Simulation summary

| Compound | Space group | Method | Result | lab value |
|---|---|---|---|---|
| LaCuZr2N4 | Cmcm | r²SCAN | theoretical smallest valence-to-conduction band separation at the same k-point 0.38 eV | - |
| Cu(IO3)2·2H2O | P21/c | r²SCAN+rVV10 | theoretical smallest valence-to-conduction band separation at the same k-point 1.59 eV; theoretical E_gap with SO coupling 1.56 eV | - |
| HgCdTe2 | R3m, No. 160 | r²SCAN+rVV10 | theoretical smallest valence-to-conduction band separation at the same k-point 0.17 eV; theoretical E_gap with SO coupling 0.00 eV | - |
| YIn4Cl7 | C2/m | r²SCAN+rVV10 | theoretical smallest valence-to-conduction band separation at the same k-point 2.68 eV | - |
| Sr(SeH)I | P63mc | r²SCAN+rVV10 | theoretical smallest valence-to-conduction band separation at the same k-point 3.74 eV; theoretical E_gap with SO coupling 3.63 eV | - |
| V5W3O20 | P1 | r²SCAN+U | theoretical smallest valence-to-conduction band separation at the same k-point 0.75 eV; theoretical E_gap with SO coupling 0.65 eV | - |
| La3InO6 | Cmc2_1, No. 36 | r²SCAN | theoretical smallest valence-to-conduction band separation at the same k-point 3.39 eV | - |
| NiPtF6 | R-3, No. 148 | r²SCAN+U | theoretical smallest valence-to-conduction band separation at the same k-point 2.78 eV; theoretical E_gap with SO coupling 2.59 eV | - |
| La4Ge3S12 | R3c, No. 161 | r²SCAN | theoretical smallest valence-to-conduction band separation at the same k-point 2.44 eV | - |
| anatase TiO2 | I41/amd | r²SCAN | theoretical smallest valence-to-conduction band separation at the same k-point 2.86 eV | smallest direct gap 3.98 eV (anatase, experiment quoted from earlier work) |
| SrIn(BF4)F2 | P1, No. 1 | r²SCAN+rVV10 | theoretical smallest valence-to-conduction band separation at the same k-point 3.85 eV | - |
| Y2Si2O7 | P21/m | r²SCAN | theoretical smallest valence-to-conduction band separation at the same k-point 6.11 eV | - |
| NaGa2UBr8 | P2/m, No. 10 | r²SCAN+rVV10 | theoretical smallest valence-to-conduction band separation at the same k-point 0.06 eV; theoretical E_gap with SO coupling 0.09 eV | - |
| Ca3Al2As4 | C2/c | r²SCAN | theoretical smallest valence-to-conduction band separation at the same k-point 1.44 eV | - |
| GdScO3 | P6_3/mmc, No. 194 | r²SCAN | theoretical smallest valence-to-conduction band separation at the same k-point 3.54 eV | - |
| Ba2SrTeO6 | R-3, No. 148 | r²SCAN | theoretical smallest valence-to-conduction band separation at the same k-point 4.38 eV; theoretical E_gap with SO coupling 4.27 eV | - |
| stannite Cu2MnSnS4 | - | r²SCAN | theoretical smallest valence-to-conduction band separation at the same k-point 0.51 eV; theoretical E_gap with SO coupling 0.51 eV | band gap 1.59 eV (stannite, direct) |
| Ba4HfO6 | R-3c, No. 167 | r²SCAN | theoretical smallest valence-to-conduction band separation at the same k-point 3.52 eV; theoretical E_gap with SO coupling 3.51 eV | - |
| In4AsP3 | P-43m, No. 215 | r²SCAN+rVV10 | theoretical smallest valence-to-conduction band separation at the same k-point 0.81 eV | - |
| NiSnO3 | R3c, No. 161 | r²SCAN+U | theoretical smallest valence-to-conduction band separation at the same k-point 2.13 eV; theoretical E_gap with SO coupling 2.04 eV | - |
| PtP2O7 | P2_1/c, No. 14 | r²SCAN | theoretical smallest valence-to-conduction band separation at the same k-point 1.99 eV; theoretical E_gap with SO coupling 2.02 eV | - |
| In2GaPaBr8 | P2/m, No. 10 | r²SCAN+rVV10 | theoretical smallest valence-to-conduction band separation at the same k-point 0.62 eV; theoretical E_gap with SO coupling 0.46 eV | - |
| BaSnO2 | P2_1/c, No. 14 | r²SCAN | theoretical smallest valence-to-conduction band separation at the same k-point 1.83 eV; theoretical E_gap with SO coupling 1.80 eV | - |
| OsBr2Cl6 | P21/c | r²SCAN+rVV10 | theoretical smallest valence-to-conduction band separation at the same k-point 0.68 eV; theoretical E_gap with SO coupling 0.56 eV | - |